First-principles data

Task: estimate the PET-OMAD-S+D3(BJ) (machine-learned potential) result for 3R-WS2 (R3m) (-3% biaxial strain in the (0001) plane).
Answer: strain energy 32.97 meV atom⁻¹ and average in-plane stress (tensile positive) -11.18 GPa

Q: What does GGA-PBE give for LiTaN2 (R-3m)?
A: The lowest zone-center optical phonon frequency (negative if imaginary) is -192.2 1/cm, the orientationally averaged electronic relative permittivity ε_r,∞ is 8.535 and the zero-frequency electronic refractive index (directional average) is 2.921.

Measurements on Pd (Fm-3m) find a plasma energy of 6.5 eV (crystalline, Drude range up to 0.16 eV, damping 0.16 eV, optical).
Task: estimate the LDA result for Pd.
Answer: electronic density of states near the Fermi level (within about 0.2 eV) 2.045 states/eV per atom, ⟨v_F⟩ 3.098 10⁵ m/s, direction-averaged Drude plasma frequency 7.692 eV and direction-averaged ρλ 3.954 10⁻¹⁶ Ω m²

Q: What does GGA-PBEsol give for TbCdAs (P-6m2)?
A: The calculated density is 8.500 g/cc, the average nearest-neighbor distance ⟨d_NN⟩ is 2.814 Å, the cell parameter a is 4.510 Å, the unit-cell parameter c is 3.841 Å and the average distance from the Cd site to its 3 nearest neighbors is 2.604 Å.

Q: What does GGA-PBEsol give for monoclinic Co3NiCu4 (C2) (+0.5% biaxial strain in the (100) plane)?
A: The electronic density of states near the Fermi level (within about 0.2 eV) is 1.048 states/eV per atom, the near-E_F spin polarization is -68.36 %, the max. atomic spin moment m_s is 1.584 Bohr magnetons, the strain energy is 0.628 meV atom⁻¹ and the average in-plane stress (tensile positive) is 1.954 GPa.

Task: estimate the GGA-PBE result for MgO (at 1.5 GPa).
Answer: CBM effective mass 0.34 m₀

Measurements on CrTe (P63/mmc) find a saturation moment per atom of 1.15 μB (NiAs-type hexagonal, 2 K, vibrating sample magnetometry).
Q: What does LDA give for NiAs-type CrTe?
A: The magnetic moment per atom is 1.78 Bohr magnetons per atom.

In the lab, MgZnO2 (alloy, P63mc) shows a band gap of 4.5 eV (film).
Task: estimate the GGA-PBEsol result for MgZnO2 (P3m1).
Answer: theoretical lowest direct bandgap 1.726 eV